DFT results

According to r²SCAN, Zr2Pt [No. 139] has a volume per atom of 19.9 Å³ per atom.
At the optB86b-vdW level, trigonal Ge2Sb2Te5 shows a volume per atom of 30.0 Å³ per atom.
According to r²SCAN, Na2MgP [P4/nmm] has a volume per atom of 25.2 Å³ per atom.
According to r²SCAN, YThSe2 [No. 166] has a volume per atom of 25.1 Å³ per atom.
According to r²SCAN, CsAgF3 [No. 140] has a volume per atom of 17.9 Å³ per atom. Measurements on it find a volume of 17.94 Å³/atom (diffraction).
According to r²SCAN, CaPd3In2 [No. 183] has a volume per atom of 20.6 Å³ per atom.
According to r2SCAN+D4, NbO2Br [Pnma] has a volume per atom of 17.6 Å³ per atom.
According to PBEsol, CaCu2Ga2 [No. 139] has a volume per atom of 17.2 Å³ per atom.
According to PBE, CaYRh4 [No. 216] has a volume per atom of 17.9 Å³ per atom.
According to r2SCAN+rVV10, Ag2GeBr6 [C2/m] has a volume per atom of 27.4 Å³ per atom.
At the r²SCAN level, Sn12As2P7 [No. 156] shows a volume per atom of 23.5 Å³ per atom.
At the r2SCAN+rVV10 level, GeOsSe [No. 14] shows a volume per atom of 17.3 Å³ per atom.
According to r²SCAN, CdTeO3 [Pnma] has a volume per atom of 14.3 Å³ per atom.
According to r2SCAN+rVV10, Ti(SeO3)2 [No. 147] has a volume per atom of 13.9 Å³ per atom. In the lab, Ti(SeO3)2 (P21/c) shows a volume of 13.75 Å³/atom (diffraction).
According to r²SCAN, Mg3B16 [Pm] has a volume per atom of 9.3 Å³ per atom.
At the r2SCAN+rVV10 level, In3NbS2 [No. 187] shows a volume per atom of 22.3 Å³ per atom.
According to LDA, Cs2SeI4 [No. 139] has a volume per atom of 44.3 Å³ per atom.
According to r²SCAN, NaPO3NH3 [No. 173] has a volume per atom of 9.5 Å³ per atom.
At the PBEsol level, NaCa3N [P3m1] shows a volume per atom of 28.7 Å³ per atom.
At the r2SCAN+rVV10 level, Ge7Sb2Se10 [R-3m] shows a volume per atom of 24.4 Å³ per atom.
At the r²SCAN level, Cs2Cd6As5 [R3m] shows a volume per atom of 29.9 Å³ per atom.
At the r²SCAN level, TiNiAs [No. 62] shows a volume per atom of 13.6 Å³ per atom.
At the r²SCAN level, YIrAl [No. 62] shows a volume per atom of 19.1 Å³ per atom.
At the HSE06 level, Li2SnO3 [No. 15] shows a volume per atom of 9.7 Å³ per atom.